Computed values

## zinc blende SiGe
GFN1-xTB (tight binding) results
cell volume per atom: 23 Å^3/atom

## tetragonal zircon bismuth vanadium tetraoxide (space group I4_1/amd), under biaxial strain of -1.6% in the (001) plane
LDA results
cell volume per atom: 14 Å^3/atom
experimental value: unstrained BiVO4 (I41/amd): volume = 14.63 Å³/atom (diffraction)

## Ag4 S7 Te1 (space group P1), under biaxial strain of +3.6% in the (001) plane
PBEsol results
cell volume per atom: 22 Å^3/atom

## beta-dimagnesium silicide, under biaxial strain of +1% in the (110) plane
r2SCAN results
cell volume per atom: 21 Å^3/atom
experimental value: unstrained Mg2Si (Fm-3m): volume = 21.34 Å³/atom (diffraction)

## Al3 Zn1 Zr2 (space group P6_3/mmc)
r2SCAN results
cell volume per atom: 17 Å^3/atom

## C1 S1 Sc1 Y1 (space group P-6m2)
HISS results
cell volume per atom: 17 Å^3/atom

## marcasite ferrous disulfide (space group Pnnm), under biaxial strain of +0.75% in the (001) plane
PBEsol results
cell volume per atom: 13 Å^3/atom
experimental value: unstrained FeS2 (Pnnm): volume = 13.61 Å³/atom (diffraction)

## C2 Cl1 N1 O1 (space group P-1), P = 1.5 GPa
r2SCAN+D3(BJ) results
cell volume per atom: 15 Å^3/atom

## Ag1 Se4 Sr2 Y1 (space group P2/m)
PBEsol results
cell volume per atom: 26 Å^3/atom

## Ag1 Au1 Ba2 O4 (space group C2/m)
CAM-B3LYP results
cell volume per atom: 18 Å^3/atom

## B4 Nb1 V4 (space group I4/m)
PET-OMat-S (machine-learned potential) results
cell volume per atom: 11 Å^3/atom

## β-cristobalite AlPO4 (space group F-43m)
PET-OMAD-S (machine-learned potential) results
cell volume per atom: 18 Å^3/atom
experimental value: AlPO4 (P3121): volume = 12.89 Å³/atom (diffraction)

## silicon(IV) oxide (SiO2) (space group C222_1)
SCAN+rVV10 results
cell volume per atom: 14 Å^3/atom
experimental value: volume = 15.08 Å³/atom (diffraction)

## tetragonal lanthanum orthovanadate
LDA results
cell volume per atom: 14 Å^3/atom
experimental value: LaVO4 (P21/c): volume = 13.91 Å³/atom (diffraction)

## Ba1 Mn2 O1 P2 (space group P4/mmm)
SevenNet-l3i5 (machine-learned potential) results
cell volume per atom: 17 Å^3/atom

## MgAg2SiS4 (space group P-42m)
AM05 results
cell volume per atom: 21 Å^3/atom